{"formula": "LiBC5", "sg": "Amm2, #38", "case": "(0 1 0) facet, 7.6 Å film", "xc": "GGA-PBE", "surface energy γ [J/m^2]": 3.14}
{"formula": "silver tetrafluoroaurate (AgAuF4)", "sg": "I4/mcm, #140", "case": "neutral V_F, 24-atom cell", "xc": "r²SCAN", "net spin magnetic moment per cell [μ_B]": 1, "maximum site-projected spin moment [μ_B]": 0.483}
{"formula": "wurtzite ZnO", "sg": "P63mc", "case": "neutral Zn vacancy, 36-atom cell, O-rich", "xc": "GGA-PBEsol", "E_f [eV]": 2.47}
{"formula": "Hf2TiS6", "sg": "C2/m, #12", "xc": "LDA", "V/N [Å3/atom]": 19.6}
{"formula": "wurtzite mercury selenide", "sg": "P63mc, #186", "xc": "GGA-PBEsol", "calculated energy band gap [eV]": 0.00, "experiment": "HgSe (F-43m): band gap 0.0 eV (zero-gap material)"}
{"formula": "C", "sg": "Fd-3m", "xc": "PBE+SOC", "calculated energy band gap [eV]": 4.12, "experiment": "band gap 5.4 eV (diamond, 0 K)"}
{"formula": "GaAl3B2As6", "sg": "Cm", "case": "neutral B vacancy (site 2 of 2), 36-atom cell, from the pure elements", "xc": "GGA-PBE", "E_f [eV]": 1.15}
{"formula": "HfZrTi4N6", "sg": "C2/m", "xc": "MACE-MPA-0 (machine-learned potential)", "V/N [Å3/atom]": 10.5}
{"formula": "ScAuSi", "sg": "P-6m2", "case": "(11-20) surface, 6.3 Å film", "xc": "r²SCAN", "mean nearest-neighbour distance [angstrom]": 2.593, "distance between the top and bottom atomic planes of the slab [angstrom]": 4.530, "minimum distance between any two atoms [angstrom]": 2.480}
{"formula": "Ga2AlP3", "sg": "P3m1, #156", "case": "(11-20) facet, 5.7 Å film", "xc": "LDA", "surface energy γ [J/m^2]": 1.08}
{"formula": "CoAg", "sg": "P4/nmm, #129", "case": "(1 1 0) facet, 3.9 Å film", "xc": "GGA-PBE", "remark": "doubtful: it includes the strain energy of another functional's geometry", "surface energy γ [J/m^2]": 1.50}
{"formula": "Mn3Ir", "case": "thin (0001)-oriented layer, about 8 Å thick, with Al for the outermost Mn", "xc": "GGA-PBEsol", "vacuum work function [eV]": 4.72}
{"formula": "Al4Se3S", "sg": "P3m1", "case": "As substituting for S, 25% As", "xc": "r2SCAN+D4", "remark": "doubtful", "net spin magnetic moment per cell [μ_B]": 1}
{"formula": "hafnium nitride (HfN)", "sg": "I4/mmm, #139", "xc": "RPBE", "V/N [Å3/atom]": 12.0, "experiment": "HfN (Fm-3m): volume 11.53 Å³/atom (diffraction)"}
{"formula": "Si5Ge3", "sg": "P-43m, #215", "xc": "GGA-PBE", "remark": "doubtful", "mixing energy relative to Ge and Si in the Fd-3m structure [meV atom⁻¹]": 25.46}
{"formula": "Sn2SiGe3", "sg": "Imm2, #44", "xc": "GGA-PBEsol", "E_f [eV per atom]": 0.07}
{"formula": "rutile-type silica", "case": "(1 1 0) facet, 8.8 Å film", "xc": "PBE+D3(BJ)", "electron affinity [eV]": 4.03, "experiment": "SiO2 (phase not stated): electron affinity 0.9 eV"}
{"formula": "CoNiSi2", "sg": "Pmc21, #26", "case": "(0 1 0) facet, 17.5 Å film", "xc": "GGA-PBE", "vacuum work function [eV]": 4.17}
{"formula": "niobium nitride (NbN)", "case": "thin (10-10)-oriented layer, about 8 Å thick, with Hf for the outermost Nb", "xc": "LDA", "vacuum work function [eV]": 3.44}
{"formula": "BaCu2S2", "sg": "I4/mmm, #139", "case": "(1 0 0) facet, 3.9 Å film", "xc": "GGA-PBEsol", "ionization potential (IP) [eV]": 2.25}
{"formula": "NiPd3SiGe3", "sg": "Pm, #6", "xc": "GGA-PBEsol", "E_f [eV per atom]": -0.49}
{"formula": "SiGeC14", "sg": "Imm2, #44", "xc": "GFN1-xTB (tight binding)", "CBM effective mass [m₀]": 0.67}
{"formula": "Ta2Ga3", "sg": "P4/m, #83", "xc": "GGA-PBE", "D(E) averaged from about 0.2 eV below to about 0.2 eV above E_F [states/eV per atom]": 0.494}
{"formula": "hafnium titanate (HfTiO4)", "sg": "C2/m, #12", "xc": "PET-OMat-S (machine-learned potential)", "V/N [Å3/atom]": 13.5}